Within r2SCAN, monoclinic Ti₂Ta₃ (C2/m) is found to have a mean atomic volume of 18 Å³ per atom. Within PBEsol, cubic YScAuAg (F4̄3m) is found to have a mean atomic volume of 21 Å³ per atom. Within vdW-DF3-opt2, tetragonal Pd₄GeSi (P4mm) is found to have a mean atomic volume of 15 Å³ per atom. Within N12, trigonal Pb₂CdS₂Se (P3m1) is found to have a mean atomic volume of 25 Å³ per atom. Within HSE06+D3(BJ), monoclinic InAlO₃ (C2/m) is found to have a mean atomic volume of 11 Å³ per atom. monoclinic Pt₂Cu₃ (C2/m) was studied in AM05, where its mean atomic volume equals 13 Å³ per atom. Within r2SCAN, orthorhombic ZnTiO₃ (Cmc2₁) is found to have a mean atomic volume of 11 Å³ per atom. MgVSn (P4/nmm) (at 4 GPa) was studied in SCAN, where its mean atomic volume equals 18 Å³ per atom. trigonal Zn₃S₂Te (P3m1) was studied in r2SCAN-L, where its mean atomic volume equals 22 Å³ per atom. Within BEEF-vdW, FeIr7 (Fm-3m) (at 10 GPa) (remark: not the ground state) is found to have a mean atomic volume of 14 Å³ per atom. Within LDA, tetragonal RbMgH₂F (P4/mmm) (uniaxial strain ∥ [110]: +2.25%) is found to have a mean atomic volume of 13 Å³ per atom. Within HSE12s, orthorhombic IrSi₂ (Pnnm) is found to have a mean atomic volume of 15 Å³ per atom. In2AlGaP2Sb2 (Pm) was studied in PBEsol, where its mean atomic volume equals 27 Å³ per atom. Ta3W2Mo (Cmm2) was studied in MACE-MPA-0 (machine-learned potential), where its mean atomic volume equals 17 Å³ per atom. rhombohedral B₆Ge (R3̄m) was studied in SCAN+rVV10, where its mean atomic volume equals 9 Å³ per atom. Within mBEEF, rhombohedral NaMg₄As₃ (R3̄m) is found to have a mean atomic volume of 23 Å³ per atom. Within PET-MAD-S 1.6 (machine-learned potential), orthorhombic Au₂NaAg₅ (Cmmm) is found to have a mean atomic volume of 18 Å³ per atom. monoclinic Nb₂GaB (Cm) was studied in r2SCAN, where its mean atomic volume equals 15 Å³ per atom. tetragonal CoNi₅ (P4/mmm) was studied in HSE03, where its mean atomic volume equals 11 Å³ per atom. Within HSE12s+SOC, orthorhombic BaSrCuAs₂ (Cmc2₁) (remark: doubtful: this method may have relaxed the cell to another structure than the given one) is found to have a mean atomic volume of 29 Å³ per atom. In experiments on MoIr3 (P63/mmc), the volume is 14.29 Å³/atom (diffraction). Within r2SCAN+SOC, MoIr3 (P63/mmc) is found to have a mean atomic volume of 14 Å³ per atom. Ti4RuAlN2 (P-6m2) was studied in r2SCAN, where its mean atomic volume equals 13 Å³ per atom. Within r2SCAN, Al4GaNPAs3 (Cm) is found to have a mean atomic volume of 19 Å³ per atom. Within r2SCAN, trigonal Ga₃Al₃N₄As₂ (P3m1) is found to have a mean atomic volume of 14 Å³ per atom. orthorhombic RhPdAg₄ (Pmmm) was studied in r2SCAN, where its mean atomic volume equals 16 Å³ per atom. Within r2SCAN, tetragonal K₂ZnGeO₄ (I4̄) is found to have a mean atomic volume of 15 Å³ per atom. Within SevenNet-l3i5+D3(BJ) (machine-learned potential), cubic Ne (Pm3̄n) is found to have a mean atomic volume of 21 Å³ per atom. CrB-type YGe (biaxially strained by +1.6% in the (001) plane) was studied in LDA, where its mean atomic volume equals 22 Å³ per atom. Within PBEsol, tetragonal La₂Y₂O (P4/mmm) is found to have a mean atomic volume of 25 Å³ per atom. Within PET-OMat-S (machine-learned potential), tetragonal HfZrO₄ (I4̄m2) (under 10 GPa) is found to have a mean atomic volume of 14 Å³ per atom. Within WC, orthorhombic Rb₂PdF₃Cl (Amm2) is found to have a mean atomic volume of 22 Å³ per atom. rhombohedral LaOsH₆ (R3̄m) was studied in PBEsol, where its mean atomic volume equals 9 Å³ per atom.